Computed values

Experimentally, unstrained URhAl (ZrNiAl type, P-62m) has an ordered moment of 0.94 μB (for U, polarized neutron diffraction). Calculations on URhAl in P6̄2m (+1.5% uniaxial strain along [0001]) with HSE yield a D(E) averaged from about 0.2 eV below to about 0.2 eV above E_F of 0.475 states/eV per atom, a DOS spin polarization near E_F of 8.57 % and a maximum site-projected spin moment of 1.986 Bohr magnetons.

With HSE06+BSE, we obtain for Rb3RhH6 in Fm-3m (at 3 GPa) a median energy of optical excitations of 7.165 eV.

Calculations on Co₂Ni₃ in I4/mmm (on the lattice of Rh2Ni3) with MN15-L yield a D(E) averaged from about 0.2 eV below to about 0.2 eV above E_F of 1.102 states/eV per atom, a DOS spin polarization near E_F of -75.39 % and a maximum site-projected spin moment of 2.201 Bohr magnetons.

With MACE-MPA-0 (machine-learned potential), we obtain for La₂SmAg in I4/mmm (remark: not the ground state) a cell volume per atom of 31.4 Å^3/atom.

Calculations on Sr₂CN₂F₂ in P3̄m1 with HSE yield a unit-cell parameter a of 4.048 Å, a unit-cell edge length c of 8.376 Å, a theoretical density of 3.537 g/cm3 and an average nearest-neighbor distance ⟨d_NN⟩ of 1.957 Å.

Calculations on Hf2VWC4 in C2/m with SevenNet-0 (machine-learned potential) yield a formation energy from the elements of -0.63 eV atom⁻¹.

Calculations on SrVSb₂ in R3̄m with MACE-MPA-0 (machine-learned potential) (remark: doubtful: it relaxed to a cell whose proportions differ from the given one's by over 8%) yield a G_H of 17.88 GPa, an aggregate Young's modulus Y (VRH) of 48.00 GPa, a single-crystal elastic constant C11 of 79.25 GPa, a single-crystal elastic constant C12 of 34.84 GPa, a single-crystal elastic constant C13 of 40.13 GPa and a single-crystal elastic constant C33 of 67.96 GPa.

Experiment gives SnO2 (P42/mnm) a band gap of 3.6 eV (tetragonal). With r²SCAN, we obtain for rutile stannic oxide in P4₂/mnm a calculated smallest direct gap of 1.768 eV.

Calculations on Ta₂Ir in I4/mmm (-2% uniaxial strain along [001]) with DFT-LDA yield a D(E) averaged from about 0.2 eV below to about 0.2 eV above E_F of 1.043 states/eV per atom and a Fermi-surface average of v_F of 3.284 10⁵ m/s.

With HISS, we obtain for C₁₆H₂₄B₂P₂ in P1̄ (at 1 GPa) a calculated smallest direct gap of 5.314 eV and a harmonic average of the effective mass of holes over crystal directions of 1.879 m0.

Calculations on Sr2MgH6 in P-3m1 (+2% uniaxial strain along [11-20], other dimensions held) with PET-MAD-S 1.6+D3(BJ) (machine-learned potential) yield an E(ε) − E(0) of 1.410 meV/atom and an applied uniaxial stress (σ > 0 for tension) of 1.874 GPa.

With r²SCAN, we obtain for AlGeTe₃ in P3̄1m a calculated smallest direct gap of 1.502 eV.

With revTPSS, we obtain for Cs₅AuO₂Te in P4/mmm (+0.75% uniaxial strain along [001]) a median energy of optical excitations of 5.712 eV.

Calculations on Nb2BiN6 in C2/m with r²SCAN yield a theoretical density of 6.412 g/cm3, an average nearest-neighbor distance ⟨d_NN⟩ of 2.033 Å, a unit-cell parameter a of 10.81 Å, a cell length b of 3.690 Å, a unit-cell edge length c of 7.046 Å and a lattice parameter β (conventional cell) of 118.0 °.

Calculations on ordered Mg₀.₂₅Cd₀.₅Hg₀.₂₅S in P3m1 (on the lattice of MgCd2HgSe4) with r²SCAN yield a single-crystal elastic constant C33 of 64.40 GPa, a single-crystal elastic constant C44 of 17.17 GPa, a ν (Hill average) of 0.245, a polycrystalline longitudinal sound velocity of 3.687 km s⁻¹, a v_t (polycrystal) of 2.141 km s⁻¹ and a Θ_D (elastic) of 231.8 K.

Calculations on Co5Ru4 in I4/mmm with MS-B86bl yield a D(E) averaged from about 0.2 eV below to about 0.2 eV above E_F of 1.066 states/eV per atom, a DOS spin polarization near E_F of 2.65 % and a maximum site-projected spin moment of 1.836 Bohr magnetons.

With MACE-MPA-0 (machine-learned potential), we obtain for PuSi3 in P4/mmm a cell volume per atom of 16.4 Å^3/atom.

With PBE0, we obtain for ordered Mg₀.₇₅Zn₀.₂₅S₀.₇₅Te₀.₂₅ in Pm a calculated smallest direct gap of 3.561 eV and a median energy of optical excitations of 7.660 eV.

With DFT-LDA, we obtain for MgY₂GaO in P4/mmm a cell volume per atom of 18.1 Å^3/atom.

Calculations on Cs2MgI4 in P21/m with r²SCAN yield a calculated energy gap of 4.32 eV.

As measured, AgAlSe2 (I-42d) has a volume of 23.83 Å³/atom (diffraction). With LAK, we obtain for silver aluminium selenide in P4₂/m a cell volume per atom of 31.7 Å^3/atom.

Calculations on TaMo₃Ru₁₀Co₂ in I4/mmm (at 7.5 GPa) with N12 yield a D(E) averaged from about 0.4 eV below to about 0.4 eV above E_F of 0.988 states/eV per atom.

With GGA-PBEsol, we obtain for Fe₂Pt₃Ni₂ in I4mm a D(E) averaged from about 0.2 eV below to about 0.2 eV above E_F of 1.079 states/eV per atom, a DOS spin polarization near E_F of -47.30 % and a maximum site-projected spin moment of 2.915 Bohr magnetons.

Calculations on KIn6 in Pm-3m with r²SCAN yield a formation energy from the elements of 0.10 eV atom⁻¹.